formula  symmetry  case  theory  remark  result  experimental value
ordered InP0.5As0.5  P-4m2  at 4 GPa  DFT-PBEsol  -  cell volume per atom 25.7 Å³ per atom  -
dichromium tritelluride (Cr2Te3)  R-3  -  DFT-r2SCAN  -  magnetic moment per atom 1.21 μ_B/atom  CrTe1.5 (alloy, P-31c): saturation moment per atom = 0.72 μB (5 K, magnetisation isotherm)
LaLuSc2O6  Pm  -  DFT-r2SCAN  -  conduction-band effective mass 1.40 m_e  -
ScGaAlN3  I4mm  -3% biaxial strain in the (001) plane  DFT (LDA)  doubtful  conduction-band effective mass 0.17 m_e  -
wurtzite zinc monoxide  P63mc  -  DFT-PBEsol  -  cell volume per atom 11.8 Å³ per atom  volume = 11.80 Å³/atom (diffraction)
potassium orthotungstate (K2WO4)  Fd-3m  -  DFT-PBE  -  conduction-band effective mass 0.61 m_e  -
ordered CdS0.5Se0.5  R3m  -  DFT-PBEsol  -  cell parameter a 4.215 Å; unit cell dimension c 20.69 Å; density 5.255 g/cm3; average distance from each atom to its closest neighbor 2.555 Å  -
divanadium pentoxide (V2O5)  I4/mmm  at 2.5 GPa  DFT-r2SCAN  -  density of states N(E) averaged over approximately EF ± 0.2 eV 0.240 states/eV per atom  -
α-LiGaO2  R-3m  -  DFT-PBEsol  -  conduction-band effective mass 0.40 m_e  -
LaCu2InO4  C2/m  +2% biaxial strain in the (001) plane  DFT-PBE  -  cell volume per atom 16.6 Å³ per atom  -
ordered Ga0.5Al0.5Sb  P-4m2  -3% biaxial strain in the (001) plane, other dimensions held  RPBE  -  strain energy 19.09 meV per atom; average in-plane stress (tensile positive) -3.520 GPa  -
GaAl5P3As3  P3m1  +2% biaxial strain in the (0001) plane  GFN1-xTB (tight binding)  -  cell volume per atom 22.3 Å³ per atom  -
YSc2InN4  I4/mmm  +6.75% shear strain between [110] and [001]  AM05  without LO-TO splitting  highest optical phonon frequency at Γ 542 cm-1  -
TiInP2  P4/mmm  on the lattice of ScInP2  DFT-r2SCAN  -  magnetic moment per atom 0.16 μ_B/atom  -
tetradymite-type Sb2SeTe2  -  +0.75% biaxial strain in the (0001) plane  DFT (LDA)  without LO-TO splitting  highest optical phonon frequency at Γ 181 cm-1  unstrained Sb2SeTe2 (rhombohedral tetradymite-type, R-3m): highest zone-centre phonon = 168 cm⁻¹ (300 K, polarised micro-Raman)
bismuth sulphide (Bi2S3)  R-3m  on the lattice of Bi2Se3  PET-OMat-S+D3(BJ) (machine-learned potential)  -  single-crystal elastic constant C44 5.61 GPa; Voigt-Reuss-Hill Poisson ratio ν_VRH 0.163  -
rock-salt HfC  Fm-3m  -  DFT-PBE  -  cell volume per atom 12.5 Å³ per atom  -
molybdenum diboride (MoB2)  P6/mmm  on the lattice of VB2  DFT-PBEsol  -  single-crystal elastic constant C13 401.9 GPa; single-crystal elastic constant C33 720.9 GPa; single-crystal elastic constant C44 276.8 GPa; Voigt-Reuss-Hill Poisson ratio ν_VRH 0.297; polycrystalline P-wave velocity 9.865 km s⁻¹; aggregate shear-wave velocity VS 5.305 km s⁻¹  -
AgAlTe2  I-42d  +1.6% biaxial strain in the (001) plane, other dimensions held  DFT-PBE  -  directionally averaged hole effective mass (harmonic mean) 0.238 m_e; strain energy 4.401 meV per atom; average in-plane stress (tensile positive) 1.361 GPa  -
Sn2GeSi  R3m  -3% uniaxial strain along [0001], other dimensions held  GFN1-xTB (tight binding)  -  strain energy 7.708 meV per atom; uniaxial stress (+ tensile, − compressive) -2.864 GPa  -
SiO2  C2/m  -  BKS (force field)  -  energy difference ΔE relative to the anatase polymorph 84.67 meV per atom  -
SnSiC2  P63mc  -2.4% biaxial strain in the (0001) plane  DFT-r2SCAN  -  lowest optical phonon frequency at Γ (imaginary shown as negative) 85.43 cm-1  -
Rb3NiSn4  Pmmn  -  DFT-PBE  -  enthalpy of formation -0.18 eV/atom  -
ordered Ga1.5Al0.5O3  Cm  -1% uniaxial strain along [001]  DFT-PBEsol  -  longest center-to-vertex distance in the Ga coordination polyhedron 2.065 Å; average lateral strain 0.331 %  -